GeNbAsO6 (space group #149)
functional: MACE-MPA-0 (machine-learned potential)
volume: 13.0 Å³/atom

Hf3Zr4N7 (space group C2/m), +3% biaxial strain in the (100) plane
functional: PET-OMat-S (machine-learned potential)
volume: 12.4 Å³/atom

δ-HfN
functional: revTPSS
volume: 11.5 Å³/atom
experimental value: volume = 11.53 Å³/atom (diffraction)

ordered Ga0.25Al0.75N (space group #156), -1.5% isotropic strain within the (0001) plane
functional: MACE-MPA-0 (machine-learned potential)
volume: 10.7 Å³/atom